{"compound": "monoclinic TaNbO5 (tantalum niobium oxide)", "space_group": "Cm", "method": "MACE-MPA-0 (machine-learned potential)", "mean atomic volume [Å³ per atom]": 14.5}
{"compound": "rhombohedral ordered In0.5Al0.5Sb", "space_group": "R3m", "system": "at 4 GPa", "method": "PET-MAD-S 1.6+D3(BJ) (machine-learned potential)", "mean atomic volume [Å³ per atom]": 29.4}
{"compound": "tetragonal Ba2ZrSnO6 (barium zirconium tin oxide)", "space_group": "P4/mmm", "system": "-2.4% biaxial strain parallel to (001)", "method": "MACE-MPA-0 (machine-learned potential)", "mean atomic volume [Å³ per atom]": 14.6}
{"compound": "tetragonal B12PbGe", "space_group": "P4/mmm", "method": "PET-MAD-S 1.6 (machine-learned potential)", "mean atomic volume [Å³ per atom]": 10.2}
{"compound": "tetragonal RbLaAu4O8 (rubidium lanthanum gold oxide)", "space_group": "I-4", "method": "MACE-MPA-0+D3(BJ) (machine-learned potential)", "mean atomic volume [Å³ per atom]": 14.7}
{"compound": "tetragonal ordered Hf0.25Zr0.75N", "space_group": "P4/mmm", "system": "-2.4% biaxial strain parallel to (001)", "method": "PET-MAD-S 1.6 (machine-learned potential)", "mean atomic volume [Å³ per atom]": 11.6}
{"compound": "tetragonal KBiRu2O6 (potassium bismuth ruthenium oxide)", "space_group": "P4/mmm", "method": "DFT-PBE", "mean atomic volume [Å³ per atom]": 12.3}
{"compound": "wurtzite CuCl", "space_group": "P63mc", "system": "-3% uniaxial strain along [11-20]", "method": "SevenNet-l3i5+D3(BJ) (machine-learned potential)", "mean atomic volume [Å³ per atom]": 18.7, "experiment": "unstrained CuCl (P63mc): volume = 21.25 Å³/atom (diffraction)"}